Q: What does HSEsol give for In1 Sc1 Te3 (Cmc21, no. 36)?
A: The volume is 33 Å³/atom.

Q: What does r2SCAN+rVV10 give for Ba1 Rb1 S4 Ta1 (Pnma, no. 62)?
A: The volume is 29 Å³/atom.

Task: estimate the r²SCAN result for Al1 La1 Zn1 (C2/m, no. 12).
Answer: volume 23 Å³/atom

Q: What does r²SCAN give for Pd5 Sc1 Te1 (P4/mmm, no. 123)?
A: The volume is 17 Å³/atom.

Task: estimate the r2SCAN+rVV10 result for La1 Sb4 Th3 (Cmmm, no. 65).
Answer: volume 33 Å³/atom

Task: estimate the r²SCAN result for Hf2BC (Cmcm).
Answer: volume 13 Å³/atom

Q: What does r2SCAN+rVV10 give for Cu1 Ga1 Mg2 Se4 (I-4, no. 82)?
A: The volume is 24 Å³/atom.

Q: What does r2SCAN+U give for ScCrO4 (Cmm2)?
A: The volume is 11 Å³/atom.

Q: What does r²SCAN give for Au2 S2 Sr1 (I41/amd, no. 141)?
A: The volume is 24 Å³/atom.

Q: What does r²SCAN give for Al1 Fe1 K1 Mg2 O12 Si3 (P1, no. 1)?
A: The volume is 12 Å³/atom.

Task: estimate the r2SCAN+U result for melilite-type K2CoV2O7.
Answer: volume 17 Å³/atom

Q: What does GGA-PBEsol give for Ba1 Ge2 In2 (P-3m1, no. 164)?
A: The volume is 28 Å³/atom.

Q: What does r²SCAN give for Cu2 Ga1 Y3 (Cmcm, no. 63)?
A: The volume is 22 Å³/atom.

Task: estimate the r2SCANh result for Ca2 P1 Sb3 Si2 (C2, no. 5).
Answer: volume 28 Å³/atom

Task: estimate the r2SCAN+rVV10 result for Ag1 As1 O4 (C2/c, no. 15).
Answer: volume 14 Å³/atom

As measured, Ca1 Cr1 F5 (C2/c) has a volume of 14.11 Å³/atom (diffraction).
Q: What does r2SCAN+U give for Ca1 Cr1 F5 (C2/c, no. 15)?
A: The volume is 14 Å³/atom.

Task: estimate the r²SCAN result for Cd1 Li1 Rb1 Se2 (I-4m2, no. 119).
Answer: volume 27 Å³/atom

Q: What does r²SCAN give for Hf2 Te3 (R-3, no. 148)?
A: The volume is 28 Å³/atom.

Task: estimate the r2SCAN+rVV10 result for Ca1 P1 Rh1 (Pnma, no. 62).
Answer: volume 17 Å³/atom

Task: estimate the r²SCAN result for In3 Nb13 (Amm2, no. 38).
Answer: volume 19 Å³/atom

Task: estimate the r²SCAN result for Ag2 Cd1 Se3 Si1 Te1 (Cm, no. 8).
Answer: volume 27 Å³/atom

Q: What does r²SCAN give for Au3 Ba1 Ga4 (P4/mmm, no. 123)?
A: The volume is 22 Å³/atom.

Task: estimate the r²SCAN result for Ba1 Pt2 Sn2 (P4/nmm, no. 129).
Answer: volume 24 Å³/atom

Q: What does r²SCAN give for Ca1 Ge2 O7 Zr1 (C2, no. 5)?
A: The volume is 13 Å³/atom.

In experiments on MnAsO4·H2O (C2/c), the volume is 9.94 Å³/atom (4 K, diffraction).
Task: estimate the r2SCAN+U result for MnAsO4·H2O (C2/c, no. 15).
Answer: volume 11 Å³/atom

Q: What does rev-vdW-DF2 give for PtTeICl (P21/m)?
A: The volume is 26 Å³/atom.

Q: What does r²SCAN give for Ga9 Rh3 Sm2 (Cmcm, no. 63)?
A: The volume is 17 Å³/atom.

Task: estimate the r²SCAN result for Mg2 Zn17 (R-3m, no. 166).
Answer: volume 15 Å³/atom

Q: What does r2SCAN+rVV10 give for Cu2 Ge1 Hg1 Te4 (I-4, no. 82)?
A: The volume is 28 Å³/atom.

In experiments on ZrSiSe (P4/nmm), the volume is 18.30 Å³/atom (diffraction).
Q: What does r2SCAN+rVV10 give for ZrSiSe (P4/nmm)?
A: The volume is 18 Å³/atom.

In the lab, Si2 Sr1 (P4132) shows a volume of 23.26 Å³/atom (diffraction).
Task: estimate the r²SCAN result for Si2 Sr1 (P6/mmm, no. 191).
Answer: volume 23 Å³/atom

In experiments on DyBi2O4Br (P4/mmm), the volume is 17.17 Å³/atom (diffraction).
Task: estimate the r2SCAN+rVV10 result for DyBi2O4Br (P4/mmm).
Answer: volume 17 Å³/atom